Calculated properties

Formula, Symmetry, System, Functional, Remark, Result, lab value
InGa3Se3S, R3m, "Cd substituting for Ga (next to 1 Ga and 3 S), 1 in 12", PET-OMat-S+D3(BJ) (machine-learned potential), -, substitution energy 0.65 eV, -
trigonal Sr6NiPt, P312, -, GGA-PBEsol, -, theoretical band gap 0.00 eV, -
PtS2, Pnnm, -, r2SCAN meta-GGA, -, lattice constant a 5.334 Å; lattice constant b 5.511 Å; lattice constant c 3.673 Å; density 7.973 g/cm³; mean distance to the nearest neighbour 2.392 Å; mean distance from Pt to its 6 nearest neighbours 2.402 Å, "PtS2 (hexagonal, P-3m1): density = 7.85 g/cm³ (298 K)"
orthorhombic ThCrS3(100), Pnma, 7.1 Å film, GGA-PBEsol, not the ground state, largest spin moment on one atom 3.156 μB, -
NbW3S7Se, Cm, "As substituting for S (site 4 of 7), 1 in 14", GFN1-xTB (tight binding), -, density of states within about 0.4 eV of the Fermi level 0.412 states/eV per atom, -
Rh6NiAl5, Cmmm, "(010) surface, 18.8 Å film", HISS, doubtful, work function 4.75 eV, -
orthorhombic Al5As3Se3, Pmm2, -, WC, -, formation energy -0.61 eV/atom, -
rhombohedral Ag8Cu4Al15In, R3m, -, r2SCAN meta-GGA, -, density of states within about 0.4 eV of the Fermi level 0.319 states/eV per atom, -
orthorhombic ordered Al0.25In0.75N, Amm2, -, r2SCAN meta-GGA, -, transverse speed of sound in a polycrystal 3.099 km/s; elastic Debye temperature 420.9 K, -
Cu2GeS3, Imm2, "Mg substituting for Cu, 1 in 10", GGA-PBEsol, -, substitution energy -1.42 eV, -
monoclinic La3Ru2Cu4(001), C2/m, 8.0 Å film, TASK, -, density of states within about 0.2 eV of the Fermi level 0.368 states/eV per atom, -
trigonal YAgS2(11-20), P3m1, 6.0 Å film, HISS, -, theoretical band gap 3.53 eV, -
Au2Sb, P63/mmc, "(11-20) surface, 10.4 Å film", PET-OMAD-S (machine-learned potential), -, surface energy 0.89 J/m2, -
orthorhombic LiH2SeI, Pmma, -, HSE06 hybrid DFT, -, lattice constant a 7.498 Å; lattice constant b 4.313 Å; lattice constant c 6.745 Å, -
monoclinic ordered ZrS1.5Se0.5, C2/m, "phosphorus substituting for selenium, 1 in 6", rVV10, -, substitution energy 2.03 eV, -
delafossite PdCoO2, R-3m, "Rh substituting for Pd, 1 in 7", HSE06 hybrid DFT, -, substitution energy 0.17 eV, -
Ga6Al2NP7, Cm, "neutral Al interstitial, 48-atom cell", TM, doubtful, net spin moment of the cell 0.499 μB; largest spin moment on one atom 0.035 μB, -
monoclinic Ba2BiSbO6, C2/m, -, GGA-PBEsol, -, volume 15.5 Å³/atom, volume = 15.54 Å³/atom (diffraction)
tetragonal Pt2CuAl, P4/mmm, -, optPBE-vdW, -, density of states within about 0.4 eV of the Fermi level 0.227 states/eV per atom, -
rhombohedral NiGeO3(11-20), R-3, 9.9 Å film, rigid-ion Morse (force field), -, surface energy 1.95 J/m2, -
tetragonal CrBr2(001), P42/mnm, 7.5 Å film, GGA-PBEsol, -, surface energy 0.44 J/m2, -
orthorhombic Ta4Pd, Fmmm, -, PBEsol+DMFT, -, largest lasting moment of a d shell in the paramagnet 0.015 μB; largest instantaneous moment of a d shell 0.795 μB; mass enhancement of the quasiparticles 1.003, -
monoclinic ZrS3, P21/m, "vanadium substituting for zirconium, 1 in 8", vdW-DF2, -, net spin moment of the cell 1 μB; largest spin moment on one atom 1.071 μB, -
SrCaGe, P4/nmm, -, r2SCAN meta-GGA, -, theoretical widest gap near the Fermi level 0.679 eV; theoretical gap between filled and empty levels 0.679 eV, -